Calculated properties

formula & symmetry & case & functional & remark & maximum zone-center phonon frequency (no LO-TO splitting) [cm⁻¹] & measured \\
\hline
zinc-blende GaSb & F-43m & - & PET-MAD-S 1.6+D3(BJ) (machine-learned potential) & without LO-TO splitting & 227 & highest zone-centre phonon = 225.6 cm⁻¹ (zinc blende, Raman scattering) \\
NiMg$_{2}$ & I4/mcm & - & DFT-LDA & without LO-TO splitting & 301 & - \\
AuPt$_{2}$Fe & P4/mmm & - & DFT (PBEsol) & not the ground state; without LO-TO splitting & 187 & - \\
Ga3AlAs4 & P3m1 & +2.4% uniaxial strain along [0001] & GFN1-xTB (tight binding) & without LO-TO splitting & 312 & - \\